According to r2SCAN meta-GGA, L12 La3In (space group Pm-3m) has a volume of 32.7 A^3/atom. In experiments on La3In (Pm-3m), the volume is 32.88 Å³/atom (diffraction).

At the r2SCAN+D3(BJ) level, H2TeO4 (space group P212121) shows a cell parameter a of 4.646 Å, a unit-cell edge length b of 7.692 Å, a length of lattice vector c of 8.579 Å, a density of 4.194 g/cc, a nearest-neighbor distance averaged over all atoms of 1.325 Å and a distance from hydrogen to the closest atom in its first coordination shell of 0.986 Å.